Calculated properties

In3SbTe2 (Immm, No. 71) | r2SCAN+rVV10 | net magnetization 0.00 μ_B/atom
LiSbTe2 (R-3m, No. 166) | r2SCAN | V/N 28.7 Å³ per atom
Zr3Fe8In (P-4m2, No. 115) | r2SCAN | E_f -0.17 eV per atom
KNO2 (Imm2) | r2SCAN | V/N 18.4 Å³ per atom [lab value: KNO2 (Cm): volume = 18.41 Å³/atom (diffraction)]
NiGeS (Cc) | r2SCAN | high-frequency dielectric constant ε∞ 18.68 | lowest optic-mode frequency ω_opt,min 95 cm⁻¹ | highest zone-centre vibrational frequency including the LO shift 395 cm⁻¹ | largest principal refractive index 4.53 | ⟨Z*⟩(Ni) -1.77 e
K2SrSb2O7 (C2/c, No. 15) | r2SCAN | volumetric mass density 4.24 g/cc | cohesive energy of the solid 4.28 eV per atom
Na2CdSnS4 (P2/m, No. 10) | r2SCAN+rVV10 | net magnetization 0.00 μ_B/atom
monoclinic Cu2SiS3 (Cc, No. 9) | r2SCAN+rVV10 with independent particles and HSE06's gap, at long wavelengths | static birefringence Δn (IPA) 0.034 | long-wavelength refractive index (IPA) 2.69
Rb3TlCl4 (Im-3m) | r2SCAN+rVV10 | calculated energy band gap 4.09 eV
MoRe3Al2B4 (Amm2, No. 38) | LDA | TDDFT reflectance at 58.4 nm 40.6 % | TDDFT reflectance at 30.4 nm 0.63 % | attenuation length at a wavelength of 58.4 nm from time-dependent DFT 6.3 nm | attenuation length at a wavelength of 30.4 nm from time-dependent DFT 27.8 nm
Ra3BaPt2 (R3m, No. 160) | r2SCAN | E_f -0.66 eV per atom
CsCuMgTe2 (P3m1, No. 156) | HSE06 | calculated direct gap Eg^dir 1.77 eV
BaCuBiAs (I4/mmm) | r2SCAN | volumetric mass density 7.24 g/cc | decomposition energy (negative if stable) 37 meV/atom | cohesive energy of the solid 3.42 eV per atom | electronic density of states at the Fermi level N(EF) 0.44 per eV per atom
Mo5GaGe2 (I4/mcm, No. 140) | r2SCAN | volumetric mass density 9.60 g/cc | decomposition energy (negative if stable) 30 meV/atom | cohesive energy of the solid 4.99 eV per atom | electronic density of states at the Fermi level N(EF) 0.59 per eV per atom
Cs4CdGe3Cl12 (R3m) | r2SCAN+rVV10 | V/N 29.6 Å³ per atom
Pb2ZrSn4F16 (C2/c, No. 15) | r2SCAN, of the electrons alone, at long wavelengths | optical anisotropy Δn 0.022 | optical refractive index 1.794